1. Pd2TeSeS2 (Pc), +2.4% uniaxial strain along [001]: PET-MAD-S 1.6 (machine-learned potential) volume 24 Å³/atom
2. NbCoCu (Imma): r²SCAN volume 13 Å³/atom
3. InGa₂AlSb₄ (R3m): r²SCAN volume 31 Å³/atom
4. vacancy-ordered double perovskite rubidium hexabromostannate, under 3 GPa: LDA volume 28 Å³/atom
5. Ti₂OTeCl₂ (Pmm2): rev-vdW-DF2 volume 21 Å³/atom
6. NaLiSb₂Se₄ (Pmm2), uniaxial strain ε = -1% along [001]: r²SCAN volume 25 Å³/atom
7. BaCd₂P₂ (P3̄m1), -2.4% biaxial strain parallel to (0001): CHGNet 0.3.0 (machine-learned potential) volume 26 Å³/atom
8. FePt₃B₄ (Cm): PBEsol volume 10 Å³/atom
9. cubic RbPbI3 (Pm-3m): PBE volume 52 Å³/atom
10. GaAl5As6 (Pmm2): PBE volume 24 Å³/atom
11. CaCu5-type LaCo₅: PBE volume 14 Å³/atom [experimental value: volume 14.96 Å³/atom (diffraction)]
12. Ti₂V₂AlN₃ (P6₃mc): PET-OMAD-S (machine-learned potential) volume 10 Å³/atom